DFT results

cubic Laves phase Co2Y (space group Fd-3m); GGA-PBEsol (remark: without LO-TO splitting); highest optical phonon frequency at Γ: 250 cm⁻¹
HfPtSi (space group F-43m); GGA-PBEsol (remark: without LO-TO splitting); highest optical phonon frequency at Γ: 264 cm⁻¹
NbSe2 (niobium diselenide), 2D sheet, -0.5% biaxial strain in its plane; GFN1-xTB (tight binding) (remark: without LO-TO splitting); highest optical phonon frequency at Γ: 272 cm⁻¹
SnAg2Mn (space group Fm-3m); SevenNet-l3i5 (machine-learned potential) (remark: without LO-TO splitting); highest optical phonon frequency at Γ: 125 cm⁻¹
chalcopyrite copper aluminum ditelluride, +2.4% uniaxial strain along [110], other dimensions held; GGA-PBE (remark: without LO-TO splitting); highest optical phonon frequency at Γ: 297 cm⁻¹
Sr2AlNbO6 (strontium aluminum niobate) (space group P4/mmm); MACE-MPA-0 (machine-learned potential) (remark: without LO-TO splitting); highest optical phonon frequency at Γ: 695 cm⁻¹
zinc blende gallium arsenide, -1% biaxial strain in the (001) plane; SevenNet-0 (machine-learned potential) (remark: without LO-TO splitting); highest optical phonon frequency at Γ: 220 cm⁻¹ [expt.: unstrained GaAs (F-43m): highest zone-centre phonon = 268.2 cm⁻¹ (far-infrared ellipsometry)]
GaInS2 (space group P-6m2); DFT-LDA (remark: without LO-TO splitting); highest optical phonon frequency at Γ: 343 cm⁻¹